First-principles data

r²SCAN predicts that the potassium tantalum oxide KTaO₃ [Pm-3m, cubic] (-2% biaxial strain in the (110) plane) has an average electron effective mass of 0.41 m0. Experimentally, unstrained KTaO3 (perovskite, Pm-3m) has an electron mass of 0.8 m_e (density-of-states, Seebeck coefficient).
WC predicts that Cd₂Zn₂SeTe₃ [Pmm2, orthorhombic] (remark: doubtful: it includes the strain energy of another functional's geometry) has a total-energy difference E − E(ordered Fmm2) of 2.425 meV atom⁻¹.
WC gives the indium sulfide In₃S₄ [Fd-3m, cubic] an average DOS within approximately ±0.4 eV of the Fermi level of 0.332 states/eV per atom.
HSE06 predicts that LaInH6 [R-3m] has a lowest zone-centre optic mode frequency (negative when imaginary) of -351.7 cm⁻¹.
WC predicts that the manganese tin chloride MnSnCl₆ [P312, trigonal] (remark: not the ground state) has a maximum site-projected spin moment of 4.236 Bohr magnetons.
GGA-PBEsol predicts that Co₅Pd intermetallic [P-3m1, trigonal] (on the lattice of Ir5Pd) has a magnetic moment per atom of 1.55 μB per atom.
r²SCAN gives Nb2RuPt3Si4 [P-4m2] (at 15 GPa) a unit-cell edge length a of 3.738 Å, a unit cell dimension c of 10.38 Å, a theoretical density of 11.27 g/cm³ and an average nearest-neighbor distance of 2.412 Å.
GGA-PBEsol predicts that the samarium nickel antimonide SmNi₂Sb₂ [I4/mmm, tetragonal] (remark: not the ground state) has an average DOS within approximately ±0.2 eV of the Fermi level of 2.402 states/eV per atom, a spin polarization ratio near the Fermi energy of 80.69 % and a maximum site-projected spin moment of 5.446 Bohr magnetons.
AM05 predicts that PdSn3Bi3 [I4mm] has an average DOS within approximately ±0.2 eV of the Fermi level of 0.551 states/eV per atom.
GGA-PBEsol predicts that Li₄In₂Al₂Se₃S₅ [P1, triclinic] (+1% biaxial strain in the (100) plane, other dimensions held) has a calculated minimum vertical band gap of 2.455 eV.
r²SCAN gives GeO2 [Pbca] (on the lattice of TiO2) an average nearest-neighbor distance of 1.900 Å and a ⟨d⟩ from the Ge site to its 6 NNs of 1.950 Å.
SevenNet-l3i5 (machine-learned potential) predicts that the bismuth ruthenium titanium oxide Bi₃RuTi₂O₉ [P-3m1, trigonal] has a lowest zone-centre optic mode frequency (negative when imaginary) of -202.4 cm⁻¹.
PET-OMat-S (machine-learned potential) gives Fe₁₄CoPb intermetallic [Cmmm, orthorhombic] a lowest zone-centre optic mode frequency (negative when imaginary) of 67.60 cm⁻¹.
r²SCAN+rVV10 predicts that the lithium bismuth oxide Li₃BiO₄ [I-43m, cubic] (remark: doubtful: the cell isn't fully relaxed) has a V/N of 10.1 Å³ per atom.
SevenNet-0 (machine-learned potential) gives RuCo₂Pt₅Ni₂ intermetallic [P2/m, monoclinic] (remark: without LO-TO splitting) a top zone-centre optical mode of 206 cm⁻¹.
PET-OMat-S (machine-learned potential) predicts that Al₅AgSeS₇ [R3m, rhombohedral] has a V/N of 19.3 Å³ per atom.
GGA-PBEsol gives PdNi₃Au₃In₃ intermetallic [P3m1, trigonal] (-0.8% biaxial strain in the (0001) plane) an average DOS within approximately ±0.2 eV of the Fermi level of 0.505 states/eV per atom, an energy relative to the unstrained structure of 1.695 meV atom⁻¹ and a ⟨σ∥⟩ (tension positive) of -1.968 GPa.
GGA-PBEsol gives χ-WCo₃ (-0.8% biaxial strain in the (10-10) plane) a magnetic moment per atom of 0.18 μB per atom.
PBEsol+DMFT predicts that TiIrCo₄ intermetallic [F-43m, cubic] (+2.4% uniaxial strain along [001], other dimensions held) has a calculated energy band gap of 0.00 eV.
MS-PBEl predicts that YPt₂Sn intermetallic [P6₃/mmc, hexagonal] (-1.5% uniaxial strain along [1-100]) has a calculated energy band gap of 0.00 eV.
r²SCAN predicts that the calcium copper oxide CaCuO₂ [Cmmm, orthorhombic] (+1.5% uniaxial strain along [001], other dimensions held) has an average DOS within approximately ±0.2 eV of the Fermi level of 0.272 states/eV per atom, an energy relative to the unstrained structure of 1.591 meV atom⁻¹ and an applied uniaxial stress (σ > 0 for tension) of 2.886 GPa.
GGA-PBEsol gives the titanium oxide Ti₆O [P-31c, trigonal] (-1% biaxial strain in the (0001) plane) a V/N of 14.6 Å³ per atom. Experimentally, unstrained Ti6O (P-31c) has a volume of 15.49 Å³/atom (diffraction).
SOGGA predicts that TaIr₅ intermetallic [C2/m, monoclinic] has a formation enthalpy of -0.35 eV atom⁻¹.
r²SCAN gives Ta4CrFe3 [I4/mmm] (I4/mmm order with 50% unlike pairs) an average DOS within approximately ±0.4 eV of the Fermi level of 0.581 states/eV per atom, a spin polarization ratio near the Fermi energy of 37.35 % and a maximum site-projected spin moment of 1.626 Bohr magnetons.
SOGGA gives Pb₃Sn₃Se₄Te₂ [C2/m, monoclinic] a V/N of 28.6 Å³ per atom.
AM05 predicts that CoFe₃Ni₄ intermetallic [P4/mmm, tetragonal] has a magnetic moment per atom of 1.48 μB per atom.
PET-MAD-S 1.6 (machine-learned potential) predicts that Hg₂NCl [P6₃/mmc, hexagonal] (remark: without LO-TO splitting) has a top zone-centre optical mode of 706 cm⁻¹.
r²SCAN gives the calcium vanadium oxide CaV₂O₅ [Pmmn, orthorhombic] (remark: not the ground state) a V/N of 12.5 Å³ per atom.
r²SCAN predicts that Cu₄ZnHgSn₂Se₄Te₄ [Amm2, orthorhombic] has a V/N of 26.7 Å³ per atom.
HSE06 predicts that BaSrAu3Pb4As [Pmm2] has an average DOS within approximately ±0.2 eV of the Fermi level of 0.390 states/eV per atom.
PET-MAD-S 1.6 (machine-learned potential) gives NbCu₆Al₅ intermetallic [Cmmm, orthorhombic] (remark: doubtful: it relaxed to a cell whose proportions differ from the given one's by over 8%) a formation enthalpy of -0.16 eV atom⁻¹.
GGA-PBEsol predicts that LaAg₂AlPb intermetallic [I4₁/amd, tetragonal] has a V/N of 23.0 Å³ per atom.